Simulation summary

With r2SCAN+SOC, we obtain for a neutral In-on-Al antisite (next to 11 Al and 1 In) in InAl8 (I4/mmm) (27-atom cell) (remark: doubtful) a DOS near E<sub>F</sub> (about ±0.4 eV) of 0.413 states/eV per atom.
Calculations on the (100) surface of Au1 La1 Pd1 Sn2 (P4/nmm, No. 129) (d<sub>slab</sub> = 6.9 Å) with PET-MAD-S 1.6 (machine-learned potential) yield a specific surface energy of 1.0 J m-2.
With PET-OMAD-S+D3(BJ) (machine-learned potential), we obtain for ordered Mg<sub>0.5</sub>Zn<sub>0.5</sub>S<sub>0.5</sub>Se<sub>0.5</sub> (R3m, No. 160) a ΔH<sub>f</sub> of -1.0 eV per atom.
Calculations on the (10-10) surface of C2 N1 Ta1 Ti2 (P-3m1, No. 164) (d<sub>slab</sub> = 8.0 Å) with WC yield an electron work function of 3.7 eV.
Calculations on M-type GdTaO<sub>4</sub> (C2/c, No. 15) with PBEsol+SOC yield a magnetization M of 1.2 μB/atom. Measurements on it find a saturation moment per atom of 1.147 μB (powder, saturating magnetisation at 2 K and 9 T).
With DFT (PBEsol), we obtain for Mn on the Mo site (Mn<sub>Mo</sub>) (site 1 of 2) in C1 Ga1 Mo2 (R3m, No. 160) (25% Mn-doped) an a of 2.974 angstrom, a c of 19.40 angstrom, a ⟨d<sub>NN</sub>⟩ (dopant site, 3-fold coordination) of 1.949 angstrom and a relative change in volume per atom of -4.226 %.
Calculations on the (001) surface of Ag1 Hf1 (P4/nmm, No. 129) (d<sub>slab</sub> = 6.5 Å) with rev-vdW-DF2 yield an electron work function of 4.2 eV.
With HSE06 hybrid DFT, we obtain for a neutral W vacancy (8-fold site) in Ta3W2Mo (Pm) (36-atom cell, from the pure elements) (remark: doubtful: it includes the strain energy of another functional's geometry) an E<sub>form</sub> of 4.5 eV.
Calculations on neutral antisite vanadium on the Sc sublattice in B8 Sc1 V3 (P6/mmm, No. 191) (48-atom cell, μ<sub>i</sub> = μ<sub>i</sub>(pure element)) with DFT (PBEsol) yield an E<sub>form</sub> of 1.0 eV.
Calculations on a neutral S vacancy in MgZnS2 (P-4m2) (under +1.5% of biaxial strain in the (001) plane, 32-atom cell) with HSE06 hybrid DFT yield a calculated max. energy gap near E<sub>F</sub> of 2.812 eV and a calculated E<sub>gap</sub> (HOMO-LUMO) of 2.812 eV.
Calculations on the (100) surface of Si1 Ti5 (Cmmm, No. 65) (d<sub>slab</sub> = 7.8 Å) with DFT (PBEsol) yield an electron work function of 4.0 eV.
With DFT-LDA, we obtain for the (11-20) surface of AgTlO2 (R-3m) (8.6 Å film) a specific surface energy of 0.7 J m-2.
Calculations on Ni9 Sb2 Ta1 (P4/mmm, No. 123) with r2SCAN meta-GGA yield an a of 3.672 angstrom and a c of 11.05 angstrom.
Calculations on As2 Zr3 (Pnma, No. 62) with WC yield a DOS near E<sub>F</sub> (about ±0.4 eV) of 0.554 states/eV per atom.
Calculations on Hf on the Bi site (Hf<sub>Bi</sub>) in rhombohedral BiFeO<sub>3</sub> (R3c, No. 161) (substituted fraction x = 1/6) with DFT (PBEsol) yield a calculated max. energy gap near E<sub>F</sub> of 0.794 eV and a calculated E<sub>gap</sub> (HOMO-LUMO) of 0.000 eV.
With r2SCAN meta-GGA, we obtain for neutral Cu at an interstitial site (Cu<sub>i</sub>) in Fe1 S4 Sc2 (I4<sub>1</sub>/amd, No. 141) (cell size N<sub>atoms</sub> = 28) a DOS near E<sub>F</sub> (about ±0.4 eV) of 0.209 states/eV per atom, a spin polarization near the Fermi level of -95.36 %, a total spin moment per cell of 15 μB and a largest atomic spin magnetic moment of 3.361 μB.